First-principles data

We ran hybrid DFT (HSE06) on the NiSi2Zr(100) surface (space group Cmcm, no. 63) (9.2 Å film) and found that its calculated band gap is 0.0 eV. In the lab, BaCrO4 (Pnma) shows a band gap of 2.63 eV (powder, UV-visible diffuse reflectance). We ran hybrid DFT (HSE06) on BaCrO4 (space group I4_1/amd, no. 141) and found that its calculated smallest valence-to-conduction band gap at the same k-point is 4.049 eV. We ran DFT (r2SCAN) on a neutral Au vacancy (next to 2 Mg, 6 Y and 1 Zn) in Mg2Y3Au3Zn (space group Cm) (27-atom cell) and found that its average outward movement of the atoms coordinating the defect site is 0.024 angstrom and its maximum atomic displacement in the host lattice is 0.100 angstrom. When a neutral Mg-site vacancy in Al3MgSr (space group I-4m2, no. 119) (45-atom cell, from the pure elements) is calculated with r2SCAN-L (remark: doubtful: it includes the strain energy of another functional's geometry), the energy of formation is 1.2 eV. We ran r2SCAN+D3(BJ) on a neutral Cu-on-Sb antisite in AgCuS4Sb (space group Imma, no. 74) (28-atom cell) and found that its density of states within about 0.4 eV of the Fermi energy is 0.463 states/eV per atom. We ran hybrid DFT (HSE06) on As on the N site in Ba3F3N (space group P2_1/m, no. 11) (1 in 4) and found that its substitutional energy is -0.8 eV. We ran DFT (r2SCAN) on the neutral P self-interstitial in PS2Y3 (space group P-3m1, no. 164) (24-atom cell) and found that its maximum atomic displacement in the host lattice is 2.282 angstrom. We ran DFT (r2SCAN) on the fluorite-type FeSi2(110) surface (3.8 Å film) and found that its mean NN distance is 2.265 angstrom, its geometric slab thickness excluding atomic radii is 2.065 angstrom and its minimum nearest-neighbour distance is 2.265 angstrom. When Mo2Pt2Ru2TaW (space group Cmmm, no. 65) is calculated with SevenNet-0 (machine-learned potential), the WMoRuPt–TaMoRuPt mixing energy (Pmmm endmembers as reference) is 3.914 meV per atom. We ran HSE12s on the pseudobrookite O5Sc2Ti(010) surface (10.2 Å film) and found that its calculated smallest valence-to-conduction band gap at the same k-point is 5.279 eV. When B4UW (space group Cmmm, no. 65) is calculated with DFT (r2SCAN) (remark: doubtful), the net magnetic moment μ is 0.3 μ_B/atom. We ran DFT (r2SCAN) on Mn on the Ag site in Ag2MgSe4Sn (space group I-42m, no. 121) (1 in 10) (remark: doubtful: the moment doesn't fit the electron count, so bands are partly filled on this k-mesh) and found that its total magnetic moment per cell is 4.311 μ_B and its maximum site-projected spin moment is 4.395 μ_B. When the As2BaFeMn(100) surface (space group I-4m2, no. 119) (3.9 Å film) is calculated with DFT (r2SCAN), the maximum site-projected spin moment is 3.942 μ_B. We ran DFT (r2SCAN) on SnSi2Ge3 (space group P21) and found that its length of lattice vector a is 4.030 angstrom, its unit cell dimension b is 6.651 angstrom and its lattice constant c is 10.73 angstrom. We ran hybrid DFT (HSE06) on the La2LuO6Sc(11-20) surface (space group P3m1, no. 156) (7.4 Å film) and found that its E_vac − E_CBM is 1.0 eV. When Pb on the Sn site in NbSnTiZn (space group Pmmm, no. 47) (1 in 8) is calculated with DFT (r2SCAN), the density of states within about 0.4 eV of the Fermi energy is 0.480 states/eV per atom. When a neutral Nb-on-Ta antisite in NbPdTa (space group P4/nmm, no. 129) (24-atom cell, from the pure elements) is calculated with PET-MAD-S 1.6 (machine-learned potential), the energy of formation is 0.0 eV. We ran PET-MAD-S 1.6 (machine-learned potential) on a neutral Si-on-Sn antisite in GeSi3C3Sn (space group C2) (32-atom cell, from the pure elements) and found that its energy of formation is -1.1 eV. When C on the S site (4-fold site) in Nb3S4 (space group P6_3/m, no. 176) (12.5% C) is calculated with HSE12, the density of states within about 0.4 eV of the Fermi energy is 0.195 states/eV per atom. When the ordered Ga0.2Al0.8N(100) surface (space group I-4, no. 82) (7.0 Å film) is calculated with DFT (r2SCAN), the IP is 5.9 eV. When Se on the O site (site 2 of 3) in O6Sn5 (space group P2_1/c, no. 14) (1 in 24) is calculated with DFT (r2SCAN) (remark: doubtful: it includes the strain energy of another functional's geometry), the substitutional energy is 3.2 eV. When the AgAu(10-10) surface (space group P-3m1, no. 164) (9.9 Å film) is calculated with LDA (VWN), the density of states within about 0.2 eV of the Fermi energy is 0.294 states/eV per atom. When the InNiY2(110) surface (space group P4/mmm, no. 123) (9.6 Å film) is calculated with DFT (LDA), the work function is 3.6 eV. Experimentally, undoped As2Te3 (monoclinic, C2/m) has a band gap of 1.0 eV (0 K). When vanadium on the Te site (site 3 of 3) in α-As2Te3 (1 in 18) is calculated with HSE06+D3(BJ) (remark: doubtful), the calculated max. energy gap near EF is 0.412 eV.